formula, symmetry, case, measured, functional, remark, result
strontium titanate (SrTiO3), "Amm2, #38", under 4.5 GPa pressure, "SrTiO3 (perovskite, Pm-3m) at ambient pressure: smallest direct gap 3.75 eV (ellipsometry)", HSEsol, -, calculated E_g^dir 3.615 eV
In3Ag5O4 (indium silver oxide), "C2/m, #12", under 6 GPa pressure, -, GGA-PBEsol, -, density of states within about 0.4 eV of the Fermi energy 0.305 states/eV per atom
cubic terbium dihydride, -, -, -, GGA-PBEsol, not the ground state, magnetization M 1.97 μB per atom
hafnium disulfide (HfS2), -, isolated sheet, -, HSE, -, calculated energy band gap 2.01 eV
HfSnTe4 (hafnium tin telluride), "I-4, #82", (001)-plane biaxial strain: -1.2%, -, optB88-vdW, doubtful: the gap is so narrow that the bands may be inverted, effective mass of electrons 0.60 m0
HfC, P63mc, -, "HfC (face-centred cubic, Fm-3m): density 12.7 g/cm³ (theoretical density)", GGA-PBEsol, -, D_calc 11.12 g/cc; mean nearest-neighbor separation 2.177 Å; unit-cell parameter a 3.772 Å; unit-cell edge length c 9.233 Å; mean distance between the hafnium site and the 4 closest atoms 2.199 Å
SrAl2SnO6, R32, -, -, MACE-MPA-0 (machine-learned potential), -, average volume per atom 10.9 Å³/atom
Ba3ZrSn2O9 (barium zirconium tin oxide), "P-3m1, #164", -, -, SevenNet-0+D3(BJ) (machine-learned potential), -, wavenumber of the lowest-lying optical phonon at the Brillouin zone centre (negative if imaginary) 92.24 cm^-1
Ag6NBr3, Fm-3m, -, -, PET-OMat-S (machine-learned potential), -, wavenumber of the lowest-lying optical phonon at the Brillouin zone centre (negative if imaginary) -37.33 cm^-1
WMoTe4, P-6m2, -0.75% biaxial strain in the (0001) plane, -, optB88-vdW, -, effective mass of electrons 0.46 m0
In2GaAl4Sb7 (indium gallium aluminum antimonide), "Imm2, #44", -, -, LAK, doubtful: it includes the strain energy of another functional's geometry, ΔH_f -0.26 eV per atom
Ca2SO, "P4/mmm, #123", -, -, vdW-DF-C09, -, elastic tensor component C13 26.29 GPa; elastic tensor component C33 166.3 GPa; elastic tensor component C44 44.66 GPa; Poisson's ratio (Voigt–Reuss–Hill average) 0.203; longitudinal sound velocity v_l (polycrystalline) 7.145 km/s; polycrystalline transverse sound velocity 4.362 km/s
LuPtNiSi2 (lutetium platinum nickel silicide), "I4mm, #107", -, -, LDA, -, ΔH_f -0.84 eV per atom
TiNiSi2 (titanium nickel silicide), "P4/mmm, #123", under uniaxial strain of +3% in the [001] direction, -, GGA-PBEsol, -, density of states within about 0.2 eV of the Fermi energy 0.504 states/eV per atom; energy relative to the unstrained structure 7.351 meV/atom; applied uniaxial stress (σ > 0 for tension) 6.295 GPa
SnZnO2, P3m1, -, -, HSE03, -, calculated energy band gap 0.30 eV
CuPt, P4/mmm, -, -, GGA-PBE, -, mean Fermi velocity ⟨v_F⟩ 4.122 10⁵ m/s
Na3SI, "Pm-3m, #221", initial space group: Pm-3m, -, r2SCAN+D3(BJ), -, average volume per atom 28.4 Å³/atom
ordered CsCdCl1.5I1.5, "P-4m2, #115", -, -, GGA-PBE, -, D_calc 4.343 g/cc; mean nearest-neighbor separation 3.033 Å; unit-cell parameter a 5.714 Å; unit-cell edge length c 11.45 Å; mean distance between the cadmium site and the 6 closest atoms 2.862 Å
In2GaSbAs2, "P3m1, #156", under uniaxial strain of -1.6% in the [0001] direction, -, GGA-PBEsol, -, average volume per atom 28.3 Å³/atom
Mn, Fm-3m, -, Mn (I-43m): volume 12.20 Å³/atom (diffraction), GGA-PBEsol, -, average volume per atom 10.4 Å³/atom
intermetallic TiTaNi4, "F-43m, #216", -, -, GGA-PBE, -, average volume per atom 12.8 Å³/atom
ordered Cd0.5Zn0.5Te, "P3m1, #156", (0001)-plane biaxial strain: +1.6%, -, PBE+D3(BJ), -, directionally averaged hole effective mass (harmonic mean) 0.208 m0
stannite-type Cu2FeGeS4, -, under uniaxial strain of +0.8% in the [001] direction, -, SevenNet-0 (machine-learned potential), not the ground state, energy relative to the unstrained structure 0.146 meV/atom; applied uniaxial stress (σ > 0 for tension) 0.321 GPa
ordered GeS0.4Se0.6, "R-3m, #166", -, -, PET-OMat-S (machine-learned potential), -, ΔH_f -0.20 eV per atom
AlNbAs2Cl2, P2/m, -, -, PBE+D3(BJ), -, ΔH_f -0.49 eV per atom
TaVO5 (tantalum vanadium oxide), "P2_1/m, #11", under uniaxial strain of -1% in the [100] direction, unstrained TaVO5 (Pnma): volume 16.19 Å³/atom (diffraction), GGA-PBEsol, -, average volume per atom 12.7 Å³/atom
V2Mo2O11 (vanadium molybdenum oxide), "R-3m, #166", under uniaxial strain of -1.5% in the [0001] direction, -, PBE0, -, calculated E_g^dir 2.450 eV
ZrSnS4 (zirconium tin sulfide), -, isolated sheet, -, GGA-PBEsol, -, calculated energy band gap 0.24 eV
TaVSi4 (tantalum vanadium silicide), "P6_222, #180", -, -, r²SCAN, -, average volume per atom 13.6 Å³/atom
Sr3HfZr2O9 (strontium hafnium zirconium oxide), "Cmmm, #65", -, -, GGA-PBE, doubtful, directionally averaged hole effective mass (harmonic mean) 1.259 m0
Ba2ZrSnO6 (barium zirconium tin oxide), "P4/mmm, #123", -, -, MACE-MPA-0 (machine-learned potential), without LO-TO splitting, highest-frequency Γ mode without LO–TO splitting 662 cm^-1
Sn4Se5S3, Cm, Cm order with 50% unlike pairs, -, PBE+D3(BJ), -, energy difference ΔE with respect to the Cm arrangement having 58% dissimilar-atom pairs -0.636 meV/atom